First-principles data

Calculations on neutral V$_\text{C}$ (next to 1 Hf and 5 Ti) in ordered Hf$_{0.5}$Ti$_{0.5}$C [P4/nmm] (32-atom cell) with DFT (r2SCAN) yield an average outward displacement of the defect's nearest neighbors of 0.097 Å and a maximum displacement of a host atom from its unrelaxed position of 0.110 Å.

With DFT (LDA), we obtain for the (110) face of Al$_2$GeSe [I$\bar{4}$2d] (10.1 Å film) (remark: doubtful: it includes the strain energy of another functional's geometry) a surface energy σ of 0.78 J m⁻².

Calculations on a neutral H interstitial in MgFePO5 [P1] (32-atom cell) with r²SCAN-L (remark: doubtful) yield a net μ$_{spin}$ per cell of 0.302 μ_B and a highest spin magnetic moment among all atomic sites of 3.802 μ_B.

Calculations on SnGeTa2O6 [C2] with DFT-PBEsol yield a volume per atom of 16.1 A^3/atom.

With DFT-PBEsol, we obtain for Yb$_2$NbAsO$_8$ [I$\bar{4}$m2] an average ε$_∞$ of 3.907, an orientationally averaged refractive index in the long-wavelength limit of 1.977 and a birefringence Δn (n$_e$ − n$_o$) of 0.180.

Calculations on the (010) face of La$_2$PdIn$_2$ [C2/m] (8.0 Å film) with hybrid DFT (HSE06) yield an electronic density of states near the Fermi level (within about 0.2 eV) of 0.565 states/eV per atom.

Calculations on L21 NbCo$_2$Al with PBEsol+DMFT yield a largest local d moment surviving at long times in the paramagnet of 0.545 μ_B, an instantaneous d-shell moment (maximum over sites) of 1.706 μ_B and a quasiparticle mass enhancement of 2.001.

With DFT (r2SCAN), we obtain for neutral V$_\text{Zn}$ in BaZnAl$_3$ [I4mm] (45-atom cell) an electronic density of states near the Fermi level (within about 0.4 eV) of 0.347 states/eV per atom.

With r²SCAN-L, we obtain for CV$_2$ [P$\bar{3}$m1] an electronic density of states near the Fermi level (within about 0.4 eV) of 0.572 states/eV per atom.

Calculations on neutral V$_\text{S}$ (site 1 of 2) in CaLa$_5$S$_8$ [I$\bar{4}$] (28-atom cell) with optPBE-vdW yield an electronic density of states near the Fermi level (within about 0.4 eV) of 0.631 states/eV per atom.

Experimentally, PbS (Fm-3m) has a volume of 26.06 Å³/atom (250 K, diffraction). Calculations on lead sulfide (PbS) [P6$_3$/mmc] with MACE-MPA-0 (machine-learned potential) yield a volume per atom of 27.6 A^3/atom.

Calculations on LiScPtGe [F$\bar{4}$3m] with GW (G0W0 from PBE) yield a computed width of the largest electronic gap close to E$_F$ of 1.218 eV and a computed highest occupied to lowest unoccupied eigenvalue gap of 1.218 eV.

With DFT-PBEsol, we obtain for the (11$\bar{2}$0) face of Sr$_2$NiCuP$_2$ [P$\bar{6}$m2] (7.9 Å film) an electron work function of 3.35 eV.

Calculations on YRuRhSn [F$\bar{4}$3m] with PET-MAD-S 1.6 (machine-learned potential) yield a polycrystalline P-wave velocity of 5.000 km s⁻¹, an isotropic aggregate V$_S$ of 2.703 km s⁻¹ and a θ$_D$ from elastic constants of 344.1 K.

With hybrid DFT (HSE06), we obtain for the (001) face of ThPo$_2$Br$_2$ [C2/m] (13.5 Å film) (remark: doubtful: the gap is so narrow that the bands may be crossed or inverted) a computed minimum direct energy gap of 0.272 eV.

Calculations on Cs$_\text{Ba}$ in BaCa$_2$Mg [C2/m] (1 in 8) with MACE-MPA-0 (machine-learned potential) yield a substitution energy of 1.04 eV.